First-principles data

ZnRh2O4 in Fd-3m; DFT (LDA); volume per atom 10.7 Å3/atom; vs measured: volume 11.12 Å³/atom (diffraction)
Ba₂ZrNbO₆ in Fm-3m; DFT-PBE; near-Fermi-level density of states (DOS, window half-width ≈ 0.4 eV) 0.227 states/eV per atom
MgCd₂Zn₃O₆ in Pmmm; MACE-MPA-0 (machine-learned potential); maximum phonon frequency at Γ (simulation cell) 520.4 cm⁻¹
Hf₂ZrSe₃Te₃ in Cm, free-standing 2D crystal, layer count 1; DFT-PBE; near-Fermi-level density of states (DOS, window half-width ≈ 0.2 eV) 0.173 states/eV per atom
In₂GaAlN₄ in Pm, neutral Al vacancy, 32-atom supercell, elemental reference states; PET-OMat-S (machine-learned potential); formation energy E_f 8.99 eV
BaSr₃Mn₄O₁₂ in P-6m2; DFT-PBE (remark: not the ground state); density ρ 5.451 g/cm3; average nearest-neighbor distance 2.086 Å; unit-cell parameter a 5.558 Å; c lattice constant 9.244 Å; average nearest-neighbor distance around Sr (CN = 12) 2.820 Å; average nearest-neighbor distance around Ba (CN = 12) 2.824 Å
alpha-SnO in P4/nmm, sheet, 1 layer; DFT (LDA); IP 5.46 eV; vs measured: SnO (P4/nmm): ionisation energy 4.65 eV (film, p-type, measured in air, photoelectron spectroscopy in air)
2H ε-GaSe, free-standing 2D crystal, layer count 1; PBE+D3(BJ); IP 5.86 eV; vs measured: GaSe (P-6m2): ionisation energy 5.4 eV (ultraviolet photoemission in ultrahigh vacuum)
CuAl₃ (111) in Pm-3m, t_film = 6.7 Å; DFT-PBE; near-Fermi-level density of states (DOS, window half-width ≈ 0.2 eV) 0.406 states/eV per atom
Mg₅Zn₃Se₆Te₂ in P1; DFT (LDA); E_form -0.92 eV/atom
2H-CdI₂, free-standing 2D crystal, layer count 1; HSE06@PBE; IP 6.86 eV
D022 VAl₃ (100), t_film = 5.6 Å; DFT-PBEsol; work function φ 4.48 eV
Zn₂SeTe in P3m1; DFT-PBE (remark: doubtful: it includes the strain energy of another functional's geometry); E_form -0.55 eV/atom
MgSnCTe (11-20) in R3m, t_film = 3.9 Å; DFT-PBE; surface energy per unit area 0.30 J m-2
TiSi in Cmmm; DFT-PBEsol; volume per atom 14.2 Å3/atom
ramsdellite MnO₂ (100) in Pnma, t_film = 9.0 Å; DFT-r2SCAN (remark: not the ground state; doubtful: it includes the strain energy of another functional's geometry); surface energy per unit area 1.29 J m-2
TiMo₆ (110) in C2/m, t_film = 8.6 Å; EAM (force field); surface energy per unit area 2.29 J m-2
Zr₄NbN₅ in C2/m, substitutional O impurity at the N site (next to 6 Zr), O doping level: 20%; DFT-r2SCAN; unit-cell parameter a 10.76 Å; lattice parameter b 3.217 Å; c lattice constant 7.921 Å; doped-site bond distance d_avg, averaged over the 6 nearest neighbours 2.377 Å; ΔV/V (per-atom volumes) 0.512 %
SnSi3C4 in P-43m; DFT-PBEsol (remark: doubtful: it includes the strain energy of another functional's geometry); formation energy referenced to the F-43m phases of SiC and SnC 90.74 meV/atom
Si4C3Ge in P-43m, Ga substituting for Si, 1 in 32; DFT-r2SCAN; ΔE_sub 0.91 eV
BeFeNiSi in F-43m, (110) surface, 3.8 Å film; DFT-PBEsol (remark: doubtful); calculated band-gap energy 0.00 eV
TiTaC₂ (11-20) in R-3m, t_film = 9.3 Å; DFT-PBE; work function φ 3.67 eV
Mg₅Hg₃ in P6₃/mcm, neutral Hg on the Mg site (5-fold site), 32-atom host supercell, Mg-rich regime; PET-OMat-S (machine-learned potential); formation energy E_f 0.93 eV
Sc₂Al in P6₃/mmc; DFT-PBE; volume per atom 21.3 Å3/atom